[r2SCAN+U] VMgO2 [I41/amd]: atomic volume = 10 A^3/atom
[r2SCAN] ZnTa27WSi8N40 [P-6m2]: atomic volume = 11 A^3/atom
[r2SCAN+U] xieite (iron(II) chromite): K_0 = 210 GPa; vs experimental value: FeCr2O4 (Fd-3m): bulk modulus = 203.7 GPa (298 K, adiabatic)
[r2SCAN+rVV10] SrSiN2 [P21/c]: atomic volume = 14 A^3/atom; vs experimental value: volume = 13.81 Å³/atom (diffraction)
[r2SCAN] Y2Zr2O7 [Fd-3m]: ion-clamped dielectric constant = 4.37, minimum optical phonon frequency at q = 0 = 52 cm⁻¹, top of the phonon spectrum at Γ with the LO–TO correction applied = 778 cm⁻¹
[r2SCAN] TaHf2ScC4 [R-3m]: net magnetization = 0.0 μB per atom
[HSE06] Be2Sr2BaO3TeSe [R3]: calculated E_g^dir = 3.54 eV, calculated E_gap with SO coupling = 2.95 eV, energy above the lowest-energy combination of other phases = 22 meV/atom
[r2SCAN] Cs2Tl2Pb [C2/c]: formation energy = -0.2 eV per atom